{"compound": "tetragonal potassium copper trifluoride", "space_group": "I4/mcm, no. 140", "method": "PBEsol, harmonic, on the crystal relaxed again in that", "remark": "without LO-TO splitting", "ω_max(Γ) [cm-1]": 474}
{"compound": "spinel zinc gallate", "space_group": "Fd3̄m, no. 227", "experiment": "highest zone-centre phonon = 706 cm⁻¹ (powder, Raman)", "method": "BEEF-vdW", "remark": "without LO-TO splitting", "ω_max(Γ) [cm-1]": 654}
{"compound": "Ta3N5", "space_group": "Cmcm", "experiment": "Ta3N5 (orthorhombic Ta3N5, Cmcm): highest zone-centre phonon = 910 cm⁻¹ (film, 300 K, Raman spectroscopy)", "method": "r²SCAN+D3", "remark": "without LO-TO splitting", "ω_max(Γ) [cm-1]": 906}
{"compound": "matlockite-type bismuth chloride oxide", "method": "r²SCAN0", "remark": "without LO-TO splitting", "ω_max(Γ) [cm-1]": 513}
{"compound": "zinc-blende ZnS", "space_group": "F-43m", "experiment": "highest zone-centre phonon = 276.9 cm⁻¹ (inelastic neutron scattering at room temperature)", "method": "PBEsol", "remark": "without LO-TO splitting", "ω_max(Γ) [cm-1]": 279}
{"compound": "zinc-blende boron arsenide", "experiment": "highest zone-centre phonon = 698 cm⁻¹ (zinc blende, single crystal, 294 K, Raman spectroscopy)", "method": "MS2", "remark": "without LO-TO splitting", "ω_max(Γ) [cm-1]": 717}
{"compound": "zinc-blende boron phosphide", "experiment": "highest zone-centre phonon = 794 cm⁻¹ (zinc blende, 300 K, Raman scattering)", "method": "HSE06+D3", "remark": "without LO-TO splitting", "ω_max(Γ) [cm-1]": 865}
{"compound": "chalcopyrite silver thiogallate", "experiment": "highest zone-centre phonon = 368.3 cm⁻¹ (E(TO) mode)", "method": "SCAN", "remark": "without LO-TO splitting", "ω_max(Γ) [cm-1]": 361}
{"compound": "zinc-blende silicon carbide", "experiment": "highest zone-centre phonon = 797.5 cm⁻¹ (3C (zinc blende), 292 K, FTIR reflectance)", "method": "HSE06", "remark": "without LO-TO splitting", "ω_max(Γ) [cm-1]": 810}
{"compound": "rubidium chlorate", "space_group": "R3m, no. 160", "method": "r2SCAN", "remark": "without LO-TO splitting", "ω_max(Γ) [cm-1]": 945}
{"compound": "rock-salt PbSe", "space_group": "Fm-3m", "experiment": "zone-centre TO phonon = 5.4 meV (far-infrared reflection)", "method": "HSE06", "remark": "without LO-TO splitting", "ω_max(Γ) [cm-1]": 28}
{"compound": "cubic magnesium silicide", "experiment": "highest zone-centre phonon = 267 cm⁻¹ (at 300 K)", "method": "AM05", "remark": "without LO-TO splitting", "ω_max(Γ) [cm-1]": 281}